1. Ag2S (space group Cmcm), +2.4% equibiaxial strain in (100): PBE0 calculated band gap 2.48 eV; vs experiment: unstrained Ag2S (P21/c): band gap 0.9 eV (300 K)
2. In3GaSe3S, 2D sheet, biaxially strained in plane by +0.75%: DFT-LDA ionization energy 5.99 eV
3. Sr2TiSnO6 (space group P4/mmm): GGA-PBE lattice constant a 4.033 Å, lattice constant c 8.022 Å, density 5.572 g/cm³, mean distance to the nearest neighbour 2.143 Å
4. WS2 (space group P63/mmc), +1.2% equibiaxial strain in (0001): DFT-LDA mean electron effective mass 0.53 m_e
5. Si6Ge5Sn (space group Cm), sheared by +1.5% between the [010] and [100] axes: GFN1-xTB (tight binding) energy relative to the unstrained cell 0.468 meV/atom, shear stress 0.417 GPa
6. WSeTe, 2D sheet: HSE06@PBE calculated band gap 1.82 eV
7. gamma-Ge3N4 (space group Fd-3m): GGA-PBEsol (remark: without LO-TO splitting) highest zone-center phonon frequency 825 cm-1; vs experiment: highest zone-centre phonon 854 cm⁻¹ (polycrystal, Raman)
8. ordered Cd0.5Zn0.5S (space group P3m1): r²SCAN volume 22.3 Å³/atom